We ran revM06 on Pb3S2Se (C2/c) and found that its calculated smallest direct gap is 2.080 eV.
When ZnGa2S4 (#164) (under an applied pressure of 4 GPa) is calculated with HSE06+D3, the calculated band gap is 1.83 eV.
We ran HSE06 on CSe2 (#136) (under a pressure of 4 GPa, starting symmetry P42/mnm) and found that its calculated band gap is 1.82 eV.
We ran r2SCAN+D3(BJ) on C9H5N (#2) (under an applied pressure of 1.5 GPa) and found that its volume is 9.7 Å³ per atom. Experimentally, C9H5N (P-1) at ambient pressure has a volume of 11.28 Å³/atom (120 K, diffraction).
When MnFe (#51) is calculated with HSE06, the density of states within about 0.2 eV of the Fermi level is 0.773 states/eV per atom and the mean Fermi velocity is 4.391 10⁵ m/s.
When BiTaO4 (P2/c) is calculated with r²SCAN, the density is 9.388 g/cm³, the mean distance to the nearest neighbour is 2.011 Å, the lattice constant a is 5.281 Å, the lattice constant b is 5.664 Å, the lattice constant c is 5.404 Å and the β of the conventional cell is 96.56 °. Experiment gives BiTaO4 (phase not stated) a density of 9.149 g/cm³ (from XRD lattice parameters).
When TaMoCo (I4mm) is calculated with PBEsol, the volume is 14.5 Å³ per atom.
We ran HSE06 on MgTi2Pt4Zn (R-3m) and found that its calculated band gap is 0.00 eV.
When TlCrF6 (#148) (biaxial ε∥ = -0.75%, (0001) plane) is calculated with LDA, the magnetic moment is 0.38 μB per atom.
When GeH3BCl5PSn (#11) (under an applied pressure of 1 GPa) is calculated with LDA, the calculated smallest direct gap is 1.700 eV.
We ran r²SCAN on AuPd3 (#65) and found that its density of states within about 0.2 eV of the Fermi level is 1.407 states/eV per atom, its mean Fermi velocity is 2.767 10⁵ m/s, its shear modulus (Hill average) is 37.56 GPa, its Young's modulus (Hill average) is 105.2 GPa, its Poisson's ratio (Hill average) is 0.401 and its longitudinal speed of sound in a polycrystal is 4.054 km/s.
We ran GFN1-xTB (tight binding) on Ti3CoS6 (#148) (remark: doubtful: it relaxed to a cell whose proportions differ from the given one's by over 8%) and found that its density of states within about 0.2 eV of the Fermi level is 1.899 states/eV per atom.
We ran HSE06+D3 on BiInTe3 (R3m) and found that its calculated smallest direct gap is 1.254 eV and its hole mass (harmonic mean over directions) is 0.408 m_e.
We ran PBEsol on NiAs-type PdTe ([1-100]–[0001] shear strain: +1.5%) (remark: without LO-TO splitting) and found that its highest zone-center phonon is 185 cm⁻¹.
When IrRu3Ge4 (#146) is calculated with PET-OMat-S (machine-learned potential), the lowest optical phonon at the zone centre (negative if imaginary) is 98.82 cm⁻¹.
When Sc4SnSb2Se (I-42m) is calculated with r²SCAN, the calculated smallest direct gap is 0.827 eV.